{"compound": "GaNO4", "space_group": "I-4", "method": "SevenNet-l3i5+D3(BJ) (machine-learned potential)", "compression modulus [GPa]": 51}
{"compound": "K2CdSe2O6", "space_group": "R-3m, no. 166", "system": "-1% biaxial strain in the (0001) plane", "method": "PBE", "calculated band gap E_g [eV]": 3.67, "lab value": "unstrained K2CdSe2O6 (R-3m): band gap 4.77 eV (powder, UV-vis diffuse reflectance)"}
{"compound": "V2CP MAX phase", "method": "PBEsol", "near-Fermi-level density of states (DOS, window half-width ≈ 0.2 eV) [states/eV per atom]": 0.449}
{"compound": "PtRhCu2", "space_group": "R3m, no. 160", "method": "SevenNet-l3i5 (machine-learned potential)", "min. optical phonon freq. at Γ (imag. as negative) [cm⁻¹]": 65.00}